First-principles data

monoclinic RbScZnBr4Cl2 (C2)
functional: HSE
volume per atom: 33 Å^3/atom

rhombohedral ordered In0.2Ga0.2Al0.6Sb (R3m)
functional: GGA-PBEsol
volume per atom: 30 Å^3/atom

orthorhombic gallium monosulfide (GaS) (Pnnm)
functional: GGA-PBEsol
volume per atom: 22 Å^3/atom
experiment: GaS (P63/mmc): volume = 21.57 Å³/atom (diffraction)

orthorhombic SnPb3SSe3 (Pmm2)
functional: r²SCAN
volume per atom: 29 Å^3/atom

orthorhombic ordered Ga0.25Sc0.25In0.5N (Cmmm)
functional: MACE-MPA-0 (machine-learned potential)
volume per atom: 12 Å^3/atom

trigonal Cd2Mg4S3Se3 (P3m1)
functional: r²SCAN
volume per atom: 25 Å^3/atom

triclinic CsRb3TlBr5 (P1)
functional: r²SCAN
volume per atom: 42 Å^3/atom

OsGe (P213)
functional: optB88-vdW
volume per atom: 15 Å^3/atom